Simulation summary

Cr4CdCoO8 (F-43m)
functional: PBEsol
remark: not the ground state
largest spin moment on one atom: 2.859 μB

VRuO4 (Cmmm), ε_biax = -1% in the (001) plane
functional: SevenNet-0 (machine-learned potential)
remark: doubtful: it relaxed to a cell whose proportions differ from the given one's by over 8%
volume: 10.5 Å³/atom

2H-WSSe
functional: PBE+D3(BJ)
remark: without LO-TO splitting
highest zone-center phonon: 416 cm-1
expt.: WSSe (Janus 2H-type monolayer, P3m1): highest zone-centre phonon = 423 cm⁻¹ (monolayer, 10 K, Raman)

CuMgO2 (Amm2)
functional: PBE
magnetic moment: 0.06 μB/atom

Fe3PdIr3 (R3)
functional: PET-OMat-S (machine-learned potential)
remark: without LO-TO splitting
highest zone-center phonon: 228 cm-1

Sn2Ni3Sb2 (C2/m)
functional: PBEsol
lattice constant a: 12.09 Å
lattice constant b: 4.019 Å
lattice constant c: 5.309 Å
density: 8.771 g/cm³
mean distance to the nearest neighbour: 2.575 Å
β of the conventional cell: 105.4 °

zinc blende CuCl
functional: GFN1-xTB (tight binding)
hole mass (harmonic mean over directions): 2.398 m_e
shear modulus (Hill average): 12.66 GPa
Young's modulus (Hill average): 35.47 GPa
elastic constant C11: 69.54 GPa
elastic constant C12: 54.81 GPa
expt.: hole mass = 1.8 m_e (from exciton reduced and total masses, exciton spectroscopy), shear modulus = 8.78 GPa (zincblende, Hill average from single-crystal stiffnesses, ultrasonic pulse), Young's modulus = 24.8 GPa, C11 = 45.4 GPa (cubic, single crystal, 298 K), C12 = 36.3 GPa (cubic, single crystal, 298 K)

ScGaAl2N4 (Pm), +0.8% biaxial strain in the (001) plane
functional: PBE
electron effective mass: 0.30 m_e

Ga2TeSe (P-3m1), ε_biax = -1% in the (0001) plane
functional: PBE+D3(BJ)
energy relative to the unstrained cell: 1.852 meV/atom
mean in-plane stress, positive in tension: -1.002 GPa

hcp Re (P63/mmc)
functional: EAM (force field)
volume: 14.7 Å³/atom
expt.: volume = 14.71 Å³/atom (diffraction)

NiCoGe2 (P21), cell parameters taken from CoPdGe2
functional: r²SCAN
density of states within about 0.2 eV of the Fermi level: 0.512 states/eV per atom

Sn6Ge3Si (R3m)
functional: MACE-MPA-0 (machine-learned potential)
bulk modulus: 48 GPa

Zr2TaN3 (I4/mmm)
functional: PBE
density of states within about 0.2 eV of the Fermi level: 0.361 states/eV per atom

NbAu3Se3S (R3m)
functional: PBE
lattice constant a: 8.514 Å
lattice constant c: 10.75 Å
density: 7.033 g/cm³
mean distance to the nearest neighbour: 2.475 Å

NiFe2Mo2Si4 (P3m1)
functional: MACE-MPA-0 (machine-learned potential)
remark: without LO-TO splitting
highest zone-center phonon: 274 cm-1

Mg2AgCd (Fm-3m), at 8 GPa
functional: PBEsol
lowest optical phonon at the zone centre (negative if imaginary): 102.4 cm⁻¹

MgGeN2 (P3m1), ε = +1.6% along [0001], all other strain components zero
functional: HSE06
calculated smallest direct gap: 1.155 eV
expt.: MgGeN2 (Pna21): band gap = 4.28 eV (film, optical transmittance)

Mo3Ru4 (R-3m)
functional: LDA
remark: doubtful: it includes the strain energy of another functional's geometry
formation energy: 0.15 eV/atom

Janus SnSSe (P3m1)
functional: LDA
shear modulus (Hill average): 23.32 GPa
Young's modulus (Hill average): 59.12 GPa
elastic constant C11: 121.3 GPa
elastic constant C12: 34.72 GPa
elastic constant C13: 23.92 GPa

smithsonite (ZnCO3) (R-3c)
functional: vdW-DF-cx+U
volume: 8.8 Å³/atom
expt.: volume = 9.39 Å³/atom (diffraction)

YScIn2N4 (Pmm2), Pmm2 order with 46% unlike pairs
functional: LDA
calculated band gap: 1.21 eV

LuScO3 (P3m1)
functional: WC
electron effective mass: 0.96 m_e

InSc2 (P63/mmc)
functional: WC
volume: 22.5 Å³/atom

InP, uniaxially strained by -2% along [111]
functional: PET-MAD-S 1.6+D3(BJ) (machine-learned potential)
remark: without LO-TO splitting
highest zone-center phonon: 303 cm-1
expt.: unstrained InP (zinc blende (B3), F-43m): highest zone-centre phonon = 306.9 cm⁻¹ (confocal micro-Raman)